First-principles data

According to DFT-PBEsol, Zn5Au in #38 has a R(589 nm) of 72.08 %, a real part of the complex refractive index at 589 nm of 3.357, a k (589 nm) of 5.396 and a k (193 nm) of 1.793. At the PET-OMat-S (machine-learned potential) level, Pd3Fe3Mn2 in #166 (remark: not the ground state) shows a modulus of rigidity (Hill average) of 49.83 GPa, an E_VRH of 131.3 GPa, an elastic stiffness c11 of 202.8 GPa, an elastic stiffness c12 of 88.00 GPa, an elastic stiffness c13 of 58.38 GPa and an elastic stiffness c33 of 262.6 GPa. According to vdW-DF-cx, PdHf2Si2 in #12 has a DOS within ~0.2 eV of EF of 0.400 states/eV per atom. At the rVV10 level, Al3PtNi2 in #156 ((10-10) in-plane biaxial strain of -1%) shows an average volume per atom of 13.8 Å³ per atom. According to DFT-PBEsol, Pb4SSeTe2 in #74 (Imma ordering, 46% unlike pairs) has a formation energy from the elements of -0.45 eV/atom. At the DFT-PBEsol level, TiFr2H6 in #164 (constrained to the Fr2HfH6 lattice) shows an elastic stiffness c33 of 12.18 GPa, an elastic stiffness c44 of 8.10 GPa, a Poisson's ratio from the Hill-averaged bulk and shear moduli of 0.217, a polycrystalline longitudinal sound velocity of 2.090 km/s, an aggregate shear-wave velocity VS of 1.257 km/s and a Debye temperature from elastic constants of 154.5 K. At the B1WC level, MnCs2F6 in #164 shows a net magnetic moment μ of 0.33 μ_B/atom. At the DFT-HSE06 level, HfCs2F6 in #225 shows a calculated energy band gap of 9.57 eV. According to DFT-r2SCAN, Sn5GeC4 in Cm has a volumetric mass density of 6.615 g cm⁻³, a mean distance to the closest neighbouring atom of 2.195 angstrom, a lattice parameter a of 12.33 angstrom, a b of 3.616 angstrom, a c lattice constant of 9.261 angstrom and a conventional unit cell angle β of 119.7 deg. At the DFT-HSE06 level, Y2ZnSiN4 in #121 shows a calculated energy band gap of 1.91 eV. At the DFT-PBEsol level, CuPd in #166 (at 6 GPa) shows an average volume per atom of 12.7 Å³ per atom. As measured, CuPd (Pm-3m) at ambient pressure has a volume of 13.34 Å³/atom (diffraction). According to SevenNet-l3i5 (machine-learned potential), LaYAg3Zn in Cm has an incompressibility of 61 GPa. At the r²SCAN+rVV10 level, Hg2PdAg2Cl8 in #12 shows a volumetric mass density of 5.153 g cm⁻³, a mean distance to the closest neighbouring atom of 2.364 angstrom, a lattice parameter a of 7.903 angstrom, a b of 7.218 angstrom, a c lattice constant of 11.43 angstrom and a conventional unit cell angle β of 95.30 deg. At the DFT-HSE06 level, AgHfSi2 in #129 shows an average volume per atom of 16.7 Å³ per atom. According to BEEF-vdW, AlGa3SbAs3 in #156 has a modulus of rigidity (Hill average) of 34.57 GPa, an E_VRH of 85.62 GPa, an elastic stiffness c11 of 104.2 GPa, an elastic stiffness c12 of 35.52 GPa, an elastic stiffness c13 of 21.51 GPa and an elastic stiffness c33 of 125.3 GPa. According to WC, Zn3Cd2Te5 in #119 has a harmonic mean of the directional hole effective masses of 0.165 m_0. At the DFT-HSE06 level, a sheet of GeSeTe (on the lattice of PtSeTe) (remark: doubtful: a control may not isolate what it is meant to, or may not be quite as described) shows a calculated energy band gap of 0.00 eV. At the DFT-r2SCAN level, TlAuRb2F6 in #225 shows a volumetric mass density of 6.048 g cm⁻³, a mean distance to the closest neighbouring atom of 2.423 angstrom and a lattice parameter a of 9.100 angstrom. According to r²SCAN+rVV10, ZnNi2Co in #123 (remark: doubtful: it relaxed to a cell whose proportions differ from the given one's by over 8%) has a Poisson's ratio from the Hill-averaged bulk and shear moduli of 0.336. At the EAM (force field) level, AgCu3 in #194 (remark: without LO-TO splitting) shows an ω_max(Γ) of 227 1/cm. According to DFT-HSE06, SnPb2S3 in #59 ((001) in-plane biaxial strain of -0.5%) has a calculated energy band gap of 1.16 eV. According to DFT-HSE06, Al4Ga2InSc3As10 in #5 has a calculated lowest direct bandgap of 1.730 eV. At the DFT-PBEsol level, Co2MoTi3Si3 in #38 ((001) in-plane biaxial strain of -1%) shows an average volume per atom of 13.1 Å³ per atom. According to DFT-r2SCAN, RbInS2 in R-3m has an average volume per atom of 25.4 Å³ per atom. Measurements on RbInS2 (C2/c) find a volume of 29.33 Å³/atom (diffraction). At the DFT-PBEsol level, NiLaLi2 in #63 (constrained to the Mg2LaNi lattice) shows a DOS within ~0.2 eV of EF of 0.838 states/eV per atom. At the PET-MAD-S 1.6 (machine-learned potential) level, Y4CuAg2In in R-3m (remark: without LO-TO splitting) shows an ω_max(Γ) of 156 1/cm. At the SG4 level, Al4GaSb2As3 in #119 shows a harmonic mean of the directional hole effective masses of 0.181 m_0, a modulus of rigidity (Hill average) of 33.72 GPa, an E_VRH of 86.23 GPa, an elastic stiffness c11 of 118.0 GPa and an elastic stiffness c12 of 29.21 GPa. At the DFT-PBEsol level, Cu7Nb in #225 (remark: doubtful) shows a net magnetic moment μ of 0.20 μ_B/atom. According to DFT-HSE06, BaGe2Te3 in #164 has a volumetric mass density of 5.804 g cm⁻³, a mean distance to the closest neighbouring atom of 3.110 angstrom, a lattice parameter a of 4.435 angstrom, a c lattice constant of 22.36 angstrom and a Ge-site bond length averaged over the 6 nearest neighbours of 3.047 angstrom. According to DFT-PBEsol, Rh8HfCd3 in #156 has an average volume per atom of 15.8 Å³ per atom. At the DFT-HSE06 level, Li4CaSb2 in #166 shows a calculated lowest direct bandgap of 2.185 eV and a harmonic mean of the directional hole effective masses of 0.278 m_0. According to GFN1-xTB (tight binding), 3R-NbS2 (remark: doubtful: it relaxed to a cell whose proportions differ from the given one's by over 8%) has an average volume per atom of 15.9 Å³ per atom.